AlBGaSb₃ (space group No. 20) was studied in HSE06@PBE, where its calculated minimum direct band gap equals 0.993 eV.

Within EAM (force field), Co2PtPd (space group Cmmm) (+2% uniaxial strain along [001]) is found to have an average volume per atom of 13 A^3/atom.

CoCrO₆Sb (space group No. 102) was studied in PBE+U, where its E_form equals -1.7 eV per atom.

Within PBE, β-CoGa (+1.6% uniaxial strain along [111]) is found to have an electronic density of states near the Fermi level (within about 0.2 eV) of 0.632 states/eV per atom, an average Fermi velocity of 2.506 10⁵ m/s, a strain energy of 2.221 meV per atom and a σ (uniaxial, tension positive) of 3.832 GPa.

C₃NTi₄ (space group No. 221) (+1.6% biaxial strain in the (001) plane) was studied in WC, where its electronic density of states near the Fermi level (within about 0.2 eV) equals 0.228 states/eV per atom.

Within PBE, In₃La (space group No. 221) is found to have an average volume per atom of 28 A^3/atom.

In experiments on unstrained Te (crystalline tellurium (helical chains), P3121), the highest zone-centre phonon is 144 cm⁻¹ (Raman spectroscopy). trigonal Te (space group P3121) (+1.5% biaxial strain in the (0001) plane) was studied in PBE+D3(BJ) (remark: without LO-TO splitting), where its highest phonon wavenumber at q = 0 (without LO–TO splitting) equals 127 cm^-1.

NbO₅Ta (space group No. 11) was studied in PBEsol, where its direction-averaged hole mass mh (harmonic mean) equals 2.380 m0.

Au₂GeNa₂Pb (space group No. 8) (+4.5% biaxial strain in the (001) plane) was studied in PBE, where its average volume per atom equals 25 A^3/atom.

Within Stillinger-Weber (force field), Hg₂SSe (space group No. 26) (remark: without LO-TO splitting) is found to have a highest phonon wavenumber at q = 0 (without LO–TO splitting) of 342 cm^-1.

Within PBEsol, PdNi (space group R-3m) is found to have an electronic density of states near the Fermi level (within about 0.2 eV) of 1.588 states/eV per atom, an average Fermi velocity of 2.947 10⁵ m/s, a spin polarization near the Fermi level of -77.63 %, a maximum site-projected spin moment of 0.858 Bohr magnetons and an E − E(C2/m) of 35.66 meV per atom.

Within PET-MAD-S 1.6 (machine-learned potential), Mg₅S₄Te (space group No. 119) is found to have an average volume per atom of 25 A^3/atom.

In the lab, Ga0.25Al0.75As (alloy, F-43m) shows a smallest direct gap of 2.42 eV (300 K, Schottky barrier photoresponse). Al₃As₄Ga (space group No. 115) was studied in GW (G0W0 from PBE), where its calculated minimum direct band gap equals 1.942 eV.

Al2PAs (space group R3m) (+1.5% biaxial strain in the (0001) plane) was studied in PBEsol, where its lowest optical phonon frequency at Γ (imaginary shown as negative) equals 86.79 cm^-1 and its average electronic part of the relative permittivity equals 8.990.

Within PET-MAD-S 1.6 (machine-learned potential), AlBNP (space group No. 8) is found to have an average volume per atom of 12 A^3/atom.

Within PBEsol, O₄ScTa (space group No. 30) (+1.6% uniaxial strain along [001]) is found to have a cell parameter a of 5.119 Å, a lattice parameter b of 4.731 Å, a cell parameter along the c axis of 5.756 Å, a D_calc of 6.907 g/cm^3, an avg. NN distance rNN of 1.949 Å and a shortest O–X distance (X in the first shell) of 1.913 Å.

Within vdW-DF-cx, a 2D sheet of S₄WZr is found to have an E_form of -1.2 eV per atom.

GeSi (space group No. 194) was studied in r2SCAN, where its D_calc equals 4.704 g/cm^3, its avg. NN distance rNN equals 2.611 Å, its cell parameter a equals 3.745 Å, its cell parameter along the c axis equals 5.855 Å and its closest interatomic contact involving silicon equals 2.611 Å.

Within PBE, Si₄Ta₂TiZr (space group No. 25) (-1.5% uniaxial strain along [010]) is found to have a cell parameter a of 3.683 Å, a lattice parameter b of 7.516 Å, a cell parameter along the c axis of 4.661 Å, a D_calc of 7.896 g/cm^3, an avg. NN distance rNN of 2.623 Å and a shortest Zr–X distance (X in the first shell) of 2.663 Å.

As measured, Fe0.2Cu0.8 (alloy, fcc, Fm-3m) has a saturation moment per atom of 0.61 μB (nanostructure, per Fe atom, extrapolated to 0 K, nanocrystalline metastable alloy, magnetization). FeCu4 (space group R-3m) was studied in PBE, where its net magnetic moment μ equals 0.5 Bohr magnetons per atom.

Ge₂SiSn (space group No. 8) (+1.5% uniaxial strain along [100]) was studied in PET-OMat-S (machine-learned potential), where its strain energy equals 1.801 meV per atom and its σ (uniaxial, tension positive) equals 1.518 GPa.

Within PBE, AuBiCuSn (space group No. 156) is found to have a Debye temperature from elastic constants of 171.7 K.

Within PET-OMat-S (machine-learned potential), La2RuAlO6 (space group P4/mmm) (at 3 GPa) is found to have an average volume per atom of 12 A^3/atom.

Within PBEsol, a 2D sheet of MoO₆TeZn (on the lattice of CdTeMoO6) is found to have an electron effective mass of 1.17 m0.

As measured, unstrained Sn (I4/mmm) has a volume of 29.51 Å³/atom (diffraction). Within GFN1-xTB (tight binding), bct Sn (space group No. 139) (+1.2% biaxial strain in the (110) plane) (remark: doubtful: it relaxed to a cell whose proportions differ from the given one's by over 8%) is found to have an average volume per atom of 20 A^3/atom.

BiFe₂O₆Ru (space group No. 146) was studied in HSE03, where its maximum site-projected spin moment equals 4.107 Bohr magnetons.

Within PBEsol, FeMnNi₉Pd (space group No. 99) is found to have an E_form of 0.0 eV per atom.

O₈TaTiV₂ (space group No. 8) (-3% biaxial strain in the (001) plane) was studied in r²SCAN+D3(BJ), where its maximum site-projected spin moment equals 1.133 Bohr magnetons.

CrN₂Ta₂W (space group No. 99) was studied in r2SCAN, where its electronic density of states near the Fermi level (within about 0.2 eV) equals 0.268 states/eV per atom.

Within PBEsol, Fe₂GeS₄ (space group No. 227) is found to have an E_form of -0.4 eV per atom.

Within LDA, Mg2HgPAs (space group P3m1) (remark: without LO-TO splitting) is found to have a highest phonon wavenumber at q = 0 (without LO–TO splitting) of 296 cm^-1.

Within PBEsol, alpha-AlLiO₂ (space group No. 166) (-1.2% biaxial strain in the (0001) plane) is found to have a static εr of 11.